First-principles data

DFT-LDA run on Ge4SSe3 (Pmc21), -2% uniaxial strain along [100] finished: electron effective mass m* = 0.23 mₑ
PET-OMAD-S (machine-learned potential) run on tetragonal SrAl₂SnO₆ (P4/mmm, tetragonal) finished: mean atomic volume = 10.2 Å3/atom
GFN1-xTB (tight binding) run on hexagonal SiC (carborundum) (P-6m2, hexagonal) finished: elastic constant C44 = 94.70 GPa, VRH Poisson's ratio = 0.245, speed of sound (longitudinal, polycrystalline) = 11.23 km/s, aggregate shear-wave velocity V_S = 6.524 km/s, Debye temperature Θ_D from the average sound velocity = 950.3 K; vs experiment: SiC (alpha, P63mc): Poisson's ratio 0.14 (ceramic, 298 K, hot-pressed); SiC (phase not stated): longitudinal speed of sound 12000 m/s (ceramic, sintered), transverse speed of sound 7750 m/s, or 7.75 km/s (ceramic, ultrasonic pulse-echo), Debye temperature 1200 K (298 K)
DFT (PBE) run on PtNi3Ge4 (P4/mmm), at 5 GPa finished: average DOS within approximately ±0.2 eV of the Fermi level = 0.492 states/eV per atom
DFT (PBE) run on tetragonal Mg₂Ir₅NiB₂ (P4/mbm, tetragonal) finished: mean atomic volume = 12.9 Å3/atom
PW91 run on InGaAs2 (P3m1), +3% biaxial strain in the (11-20) plane finished: theoretical band gap = 0.00 eV; vs experiment: unstrained Ga0.5In0.5As (alloy, F-43m): band gap 0.75 eV
PBE+D3(BJ) run on ZrSSe (P-3m1), on the lattice of SnSSe (remark: without LO-TO splitting) finished: highest-frequency Γ mode without LO–TO splitting = 312 cm-1
PET-MAD-S 1.6+D3(BJ) (machine-learned potential) run on orthorhombic GaAl₄As₅ (Imm2, orthorhombic), +1% uniaxial deformation along [001], cell otherwise fixed finished: strain-induced change in total energy = 0.755 meV per atom, stress along the uniaxial loading direction (positive for tension) = 1.048 GPa
AM05 run on tetragonal Pb₃ZrTi₂O₉ (P4/mmm, tetragonal) (remark: doubtful) finished: hole effective mass (harmonic mean over directions) = 1.642 mₑ
GFN1-xTB (tight binding) run on WMoSe4 (P-3m1) finished: B_0 = 50 GPa
DFT (PBE) run on SnMoO4F2 (Pmmm) finished: average DOS within approximately ±0.2 eV of the Fermi level = 0.237 states/eV per atom
DFT (PBEsol) run on zinc-blende InP (F-43m) finished: mean atomic volume = 25.4 Å3/atom; vs experiment: volume 25.27 Å³/atom (diffraction)
PET-MAD-S 1.6 (machine-learned potential) run on tetragonal Hf₄ZrN₅ (I4/mmm, tetragonal), -2% (001) biaxial strain finished: mean atomic volume = 11.3 Å3/atom
DFT (PBEsol) run on trigonal TaSiC₂ (P3m1, trigonal) finished: average DOS within approximately ±0.2 eV of the Fermi level = 0.487 states/eV per atom, average band velocity magnitude at E_F = 3.332 10⁵ m/s, isotropic shear modulus μ (Hill approximation) = 100.2 GPa, E_Hill = 258.9 GPa, elastic constant C11 = 377.5 GPa, elastic constant C12 = 125.4 GPa
TPSS run on hexagonal K₃Mo₂O₇I (P6₃/mmc, hexagonal) (remark: doubtful: it includes the strain energy of another functional's geometry) finished: ΔE_f = -1.95 eV per atom
PET-OMat-S (machine-learned potential) run on rhombohedral Mg (elemental magnesium) (R-3m, rhombohedral) finished: elastic constant C44 = 15.91 GPa, VRH Poisson's ratio = 0.253, speed of sound (longitudinal, polycrystalline) = 5.476 km/s, aggregate shear-wave velocity V_S = 3.151 km/s, Debye temperature Θ_D from the average sound velocity = 367.8 K; vs experiment: Mg (P63/mmc): longitudinal speed of sound 5.8 km/s, transverse speed of sound 3.06 km/s; Mg (hcp, P63/mmc): Poisson's ratio 0.28; Mg (hexagonal, P63/mmc): Debye temperature 330 K
DFT (PBE) run on monoclinic Hf₂Ti₂VSi₃ (Pm, monoclinic), +0.75% (010) biaxial strain finished: theoretical band gap = 0.00 eV
DFT (PBE) run on alpha-cristobalite-like CO2 (P41212) finished: lattice parameter a = 4.075 Å, c-axis length = 5.659 Å, D_calc = 3.110 g cm⁻³, mean nearest-neighbor separation = 1.380 Å, min. C–1NN distance = 1.380 Å, distance from C to its farthest first-shell neighbor = 1.431 Å; vs experiment: CO2 (solid, Pa-3): density 1.565 g/cm³ (193 K)
DFT (PBE) run on Sc3LaO6 (R3) (remark: doubtful) finished: hole effective mass (harmonic mean over directions) = 2.232 mₑ
r2SCAN meta-GGA run on monoclinic Pb₃Sn₃S₅Se (Cm, monoclinic), -4.5% (001) biaxial strain finished: average in-plane stress (tensile positive) = -2.875 GPa
DFT (PBEsol) run on Mg2Pb (Fm-3m) finished: mean atomic volume = 26.6 Å3/atom; vs experiment: volume 26.38 Å³/atom (293 K, diffraction)
DFT (PBEsol) run on HfSi2O6 (C222), +2.4% shear strain between [100] and [001] finished: mean nearest-neighbor separation = 1.657 Å, min. Si–1NN distance = 1.620 Å, distance from Si to its farthest first-shell neighbor = 1.626 Å
DFT (PBEsol) run on Ti3WIrCu5 (Amm2), at 8 GPa finished: mean atomic volume = 12.9 Å3/atom
PET-OMat-S (machine-learned potential) run on SnSi2Ge3 (I-4m2), -0.75% biaxial strain in the (001) plane finished: frequency of the lowest Γ-point optical mode (negative values denote imaginary frequencies) = 61.51 cm-1